HfZrSi₂O₈ (C222)
functional: PBE
remark: doubtful: it includes the strain energy of another functional's geometry
formation enthalpy: -2.85 eV per atom

FeCoNi2B4 (Pmm2), Pmm2 order with 20% unlike pairs
functional: LDA
average DOS within approximately ±0.4 eV of the Fermi level: 0.491 states/eV per atom
spin polarization P close to the Fermi level: -8.28 %
maximum spin magnetic moment on a single atom: 1.295 μ_B

BaAl2HfO6 (I-42m)
functional: PBEsol
V/N: 10.7 A^3/atom

MgZnO₂ (Cmmm)
functional: LDA
V/N: 12.0 A^3/atom

VTa₂NbO₈ (Cmm2), +1% (001) biaxial strain
functional: PBEsol
V/N: 11.5 A^3/atom

GaAl₂PAs₂ (P3m1), -1% (0001) biaxial strain
functional: PBE0@PBE
calculated band gap Eg: 2.53 eV

SnSi₅Ge₆ (C2)
functional: PBEsol
compression modulus: 75 GPa

zinc-blende GaN
functional: PBE
formation enthalpy: -0.46 eV per atom
measured: GaN (P63mc): formation enthalpy = -100 kJ/mol

Ga₅AlP₅As (Cm), +0.5% (001) biaxial strain
functional: GFN1-xTB (tight binding)
elastic strain energy: 0.372 meV/atom
mean in-plane stress (negative in compression): 0.519 GPa

Au₃Cu₃Sn₂ (P6̄m2), -1% (0001) biaxial strain
functional: PET-OMat-S (machine-learned potential)
V/N: 17.4 A^3/atom

K₂Ca₂AsBi (P4mm)
functional: GW (G₀W₀@PBE)
calculated minimum direct energy gap: 1.369 eV

argutite (GeO₂), +6.75% shear deformation between [100] and [001]
functional: GW (G₀W₀@PBEsol)
calculated minimum direct energy gap: 3.642 eV
measured: unstrained GeO2 (rutile, P42/mnm): band gap = 4.68 eV (10 K, optical absorption)

V₄RuNi₂Ge₈ (P4̄m2)
functional: PBE
formation enthalpy: -0.10 eV per atom

Cd3ZnSe4 (Pc)
functional: PET-OMAD-S+D3(BJ) (machine-learned potential)
transverse wave speed cT in a polycrystalline solid: 1.666 km/s
θD from the mean sound velocity: 189.5 K

InS (R3m), on the lattice of InSe
functional: PBE+D3(BJ)
remark: without LO-TO splitting
highest Γ-point phonon frequency: 260 cm⁻¹
measured: unstrained InS (Pnnm): highest zone-centre phonon = 317.6 cm⁻¹ (single crystal, 300 K, Raman scattering)

RuCo4Ni2 (Cm)
functional: r2SCAN
remark: doubtful: it includes the strain energy of another functional's geometry
formation enthalpy: 0.08 eV per atom